Ho<sub>2</sub>S<sub>6</sub>SmTl<sub>3</sub> (C2/m, No. 12) was studied in r2SCAN+rVV10, where its volume equals 26 Å³ per atom.
Gd<sub>3</sub>InN (Pm-3m, No. 221) was studied in DFT-r2SCAN, where its volume equals 23 Å³ per atom. In experiments on it, the volume is 23.00 Å³/atom (diffraction).
Ba<sub>2</sub>Ga<sub>4</sub>Ge<sub>3</sub>Sn (P-4m2, No. 115) was studied in DFT-r2SCAN, where its volume equals 24 Å³ per atom.
Within DFT-r2SCAN, AgAl<sub>2</sub>Zn<sub>3</sub> (Pmc2<sub>1</sub>, No. 26) is found to have a volume of 15 Å³ per atom.